First-principles data

compound & symmetry & system & functional & remark & result & experiment \\
\hline
Ti3SiO8 & C2/m & - & GLLB-SC & - & computed direct gap Eg,dir 3.366 eV & - \\
HfVO4 & P-4m2 & - & DFT-PBE & - & ΔEf -2.8 eV atom⁻¹ & - \\
rhombohedral GeBi₂Te₄ & No. 160 & - & r²SCAN+rVV10 & doubtful & electron effective mass 0.15 m_0 & - \\
CuPt7 & Fm-3m & - & WC & - & computed bandgap 0.0 eV & - \\
h-BN & P63/mmc & - & GFN1-xTB (tight binding) & - & electron effective mass 0.71 m_0 & - \\
A15 trichromium silicide & - & at 4 GPa & SevenNet-0 (machine-learned potential) & - & average volume per atom 11 A^3/atom & Cr3Si (Pm-3n) at ambient pressure: volume 11.81 Å³/atom (diffraction) \\
orthorhombic Na₂Bi₂Te₃Se & No. 44 & - & MACE-MPA-0 (machine-learned potential) & without LO-TO splitting & maximum zone-center phonon frequency (no LO-TO splitting) 154 1/cm & - \\
Sr2BiNbO6 & P4/mmm & - & DFT-PBE & - & average DOS within approximately ±0.2 eV of the Fermi level 0.124 states/eV per atom & - \\
monoclinic NaAgIn₂S₄ & No. 12 & at 1 GPa & DFT-PBEsol & - & lattice parameter a 14.52 Å; lattice parameter b 3.744 Å; c-axis length 6.433 Å; D_calc 5.124 g/cm3; ⟨dNN⟩ 2.647 Å; min. Na–1NN distance 2.792 Å & - \\
rhombohedral ScB₅N₆ & No. 155 & - & DFT (LDA) & doubtful & direction-averaged hole mass mh (harmonic mean) 2.188 m_0 & - \\
rhombohedral Na₃SbSeS₃ & No. 160 & - & mBJ & - & direction-averaged hole mass mh (harmonic mean) 1.199 m_0 & - \\
anti-NiAs-type niobium nitride & - & +2% uniaxial strain along [0001], other dimensions held & PET-OMAD-S (machine-learned potential) & without LO-TO splitting & maximum zone-center phonon frequency (no LO-TO splitting) 631 1/cm & - \\
orthorhombic trinickel aluminide & No. 59 & - & EAM (force field) & - & average volume per atom 12 A^3/atom & - \\
orthorhombic Fe₄Co₅Pd & No. 65 & - & DFT (LDA) & - & average DOS within approximately ±0.2 eV of the Fermi level 1.385 states/eV per atom; spin polarization near the Fermi level -6.75 %; maximum local spin moment 2.561 μB & - \\
monoclinic SnSi₂O₆ & No. 5 & - & DFT-PBE & - & compression modulus 29 GPa & - \\
monoclinic GaAlSe₃ & No. 8 & - & MACE-MPA-0 (machine-learned potential) & - & compression modulus 51 GPa & - \\
cubic titanium carbide & No. 225 & on the lattice of HfC & DFT-PBE & - & ⟨dNN⟩ 2.327 Å; ⟨dNN⟩ (Ti site, 6-fold coordination) 2.327 Å & - \\
rhombohedral K₃Cu₃As₂ & No. 166 & +3% biaxial strain in the (0001) plane & DFT-PBE & - & computed bandgap 1.3 eV & - \\
rhombohedral BeHg₃S₃Se & No. 160 & - & DFT-PBEsol & - & D_calc 7.003 g/cm3; ⟨dNN⟩ 2.374 Å; lattice parameter a 3.995 Å; c-axis length 40.45 Å; ⟨dNN⟩ (Hg site, 4-fold coordination) 2.553 Å & - \\
zinc-blende CdSe & F-43m & - & DFT-PBE & - & compression modulus 45 GPa & CdSe (P63mc): bulk modulus 53.4 GPa \\
orthorhombic HfTi₃O₈ & No. 21 & -1% biaxial strain in the (001) plane & GFN1-xTB (tight binding) & doubtful & electron effective mass 1.16 m_0 & - \\
1T-HfSe2 & P-3m1 & - & hybrid DFT (HSE06) & - & computed bandgap 0.9 eV & band gap 1.13 eV (CdI2 type, indirect, optical absorption) \\
CdHgSTe & P3m1 & +1.6% biaxial strain in the (0001) plane & DFT-PBEsol & - & minimum optical phonon frequency ω_min at the Γ point (imaginary modes negative) 23.66 1/cm & - \\
trigonal platinum disulfide & No. 164 & - & PBE+D3(BJ) & - & lattice parameter a 3.584 Å; c-axis length 4.658 Å; D_calc 8.309 g/cm3; ⟨dNN⟩ 2.395 Å; min. Pt–1NN distance 2.395 Å; maximum distance from Pt to its first-shell neighbors 2.395 Å & a = 3.55, c = 5.03 Å (CdI2 type (C6)), density 7.66 g/cm³ (298 K) \\